DFT results

GeSi2 (space group P-3m1), +2% biaxial strain in the (0001) plane by DFT-LDA (remark: without LO-TO splitting) -> highest phonon wavenumber at q = 0 (without LO–TO splitting) 494 cm-1
rutile magnesium fluoride (space group P42/mnm) by GGA-PBEsol (remark: without LO-TO splitting) -> highest phonon wavenumber at q = 0 (without LO–TO splitting) 507 cm-1; vs expt.: highest zone-centre phonon = 515 cm⁻¹ (polarized Raman scattering at room temperature)
PbZnTe2 (space group R3m) by PET-OMAD-S (machine-learned potential) (remark: without LO-TO splitting) -> highest phonon wavenumber at q = 0 (without LO–TO splitting) 180 cm-1
Al3PAs2 (space group P3m1) by GFN1-xTB (tight binding) (remark: without LO-TO splitting) -> highest phonon wavenumber at q = 0 (without LO–TO splitting) 408 cm-1
alpha-tin (space group Fd-3m) by GGA-PBE (remark: without LO-TO splitting) -> highest phonon wavenumber at q = 0 (without LO–TO splitting) 174 cm-1; vs expt.: Sn (diamond cubic (alpha-Sn), Fd-3m): highest zone-centre phonon = 198 cm⁻¹ (film, 300 K, Raman spectroscopy)
Cs2CuBiF6 (space group P4/mmm) by PET-MAD-S 1.6 (machine-learned potential) (remark: without LO-TO splitting) -> highest phonon wavenumber at q = 0 (without LO–TO splitting) 378 cm-1
cristobalite-type boron phosphate (space group I-4) by PBE+D3(BJ)-ATM (remark: without LO-TO splitting) -> highest phonon wavenumber at q = 0 (without LO–TO splitting) 1083 cm-1
titanium (Ti) (space group P6/mmm) by GFN1-xTB (tight binding) (remark: without LO-TO splitting) -> highest phonon wavenumber at q = 0 (without LO–TO splitting) 281 cm-1
NaSn3 (space group Pm-3m), at the lattice parameters of NaPb3 by GGA-PBEsol (remark: without LO-TO splitting) -> highest phonon wavenumber at q = 0 (without LO–TO splitting) 141 cm-1
ScInAl2S6 (space group R3) by GGA-PBEsol (remark: without LO-TO splitting) -> highest phonon wavenumber at q = 0 (without LO–TO splitting) 363 cm-1
MgCo3O4 (space group P3m1) by PET-OMat-S (machine-learned potential) (remark: without LO-TO splitting) -> highest phonon wavenumber at q = 0 (without LO–TO splitting) 593 cm-1
ScBN2 (space group R3m) by PET-OMAD-S (machine-learned potential) (remark: without LO-TO splitting) -> highest phonon wavenumber at q = 0 (without LO–TO splitting) 936 cm-1
RbPb2PBr2 (space group P-6m2), +2% biaxial strain in the (0001) plane by RPBE (remark: without LO-TO splitting) -> highest phonon wavenumber at q = 0 (without LO–TO splitting) 182 cm-1
L12 TiPt3 (space group Pm-3m), +1.2% biaxial strain parallel to (001) by r2SCAN meta-GGA (remark: without LO-TO splitting) -> highest phonon wavenumber at q = 0 (without LO–TO splitting) 171 cm-1
SrAuAs (space group P63/mmc), +1.5% biaxial strain parallel to (10-10) by PET-OMat-S (machine-learned potential) (remark: without LO-TO splitting) -> highest phonon wavenumber at q = 0 (without LO–TO splitting) 148 cm-1
platinum disulfide (PtS2), 2D sheet, at the lattice parameters of PtSe2 by GGA-PBE (remark: without LO-TO splitting) -> highest phonon wavenumber at q = 0 (without LO–TO splitting) 309 cm-1
Cd6ZnSTe6 (space group Cm) by Stillinger-Weber (force field) (remark: without LO-TO splitting) -> highest phonon wavenumber at q = 0 (without LO–TO splitting) 344 cm-1
LaNaO2 (space group R-3m), at the lattice parameters of LaCuO2 by GGA-PBEsol (remark: doubtful; without LO-TO splitting) -> highest phonon wavenumber at q = 0 (without LO–TO splitting) 703 cm-1
Si3C5 (space group P-43m), -0.75% biaxial strain parallel to (001) by GFN1-xTB (tight binding) (remark: without LO-TO splitting) -> highest phonon wavenumber at q = 0 (without LO–TO splitting) 838 cm-1
HfNbTi2O8 (space group Cmmm) by SevenNet-l3i5 (machine-learned potential) (remark: without LO-TO splitting) -> highest phonon wavenumber at q = 0 (without LO–TO splitting) 677 cm-1
Fe13Mn3 (space group P4/mmm) by PET-OMat-S (machine-learned potential) (remark: without LO-TO splitting) -> highest phonon wavenumber at q = 0 (without LO–TO splitting) 319 cm-1
Hf2ZrTiO8 (space group P-42m), +1.5% biaxial strain in the (001) plane by PET-OMat-S (machine-learned potential) (remark: without LO-TO splitting) -> highest phonon wavenumber at q = 0 (without LO–TO splitting) 714 cm-1
Mg5Sn2O7 (space group C2/m) by SevenNet-0 (machine-learned potential) (remark: without LO-TO splitting) -> highest phonon wavenumber at q = 0 (without LO–TO splitting) 524 cm-1
In2BPSb2 (space group P3m1) by PET-OMAD-S (machine-learned potential) (remark: without LO-TO splitting) -> highest phonon wavenumber at q = 0 (without LO–TO splitting) 531 cm-1
SrMgS2 (space group R-3m) by GGA-PBEsol (remark: without LO-TO splitting) -> highest phonon wavenumber at q = 0 (without LO–TO splitting) 279 cm-1
rock-salt NbC (space group Fm-3m) by GGA-PBE (remark: without LO-TO splitting) -> highest phonon wavenumber at q = 0 (without LO–TO splitting) 522 cm-1; vs expt.: zone-centre TO phonon = 17 THz (zone-centre optical mode, TO and LO not distinguished)
TiTa (space group Cmmm), -2.4% [100] uniaxial strain by GGA-PBE (remark: without LO-TO splitting) -> highest phonon wavenumber at q = 0 (without LO–TO splitting) 167 cm-1
tungsten disulfide (WS2) (space group P63/mmc), +2% [11-20] uniaxial strain by r2SCAN+D3(BJ) (remark: without LO-TO splitting) -> highest phonon wavenumber at q = 0 (without LO–TO splitting) 441 cm-1; vs expt.: unstrained WS2 (P63/mmc): highest zone-centre phonon = 438.3 cm⁻¹ (powder, 300 K, infrared reflectance)
V2SiN2S2 (space group P-6m2) by MACE-MPA-0 (machine-learned potential) (remark: without LO-TO splitting) -> highest phonon wavenumber at q = 0 (without LO–TO splitting) 639 cm-1
Bi4S3Te3 (space group R3m) by PBE+D3(BJ) (remark: without LO-TO splitting) -> highest phonon wavenumber at q = 0 (without LO–TO splitting) 235 cm-1
tantalum pentoxide (Ta2O5) (space group P21/m) by CHGNet 0.3.0+D3(BJ) (machine-learned potential) (remark: without LO-TO splitting) -> highest phonon wavenumber at q = 0 (without LO–TO splitting) 912 cm-1
CrTiCN (space group R3m) by PET-OMat-S (machine-learned potential) (remark: without LO-TO splitting) -> highest phonon wavenumber at q = 0 (without LO–TO splitting) 667 cm-1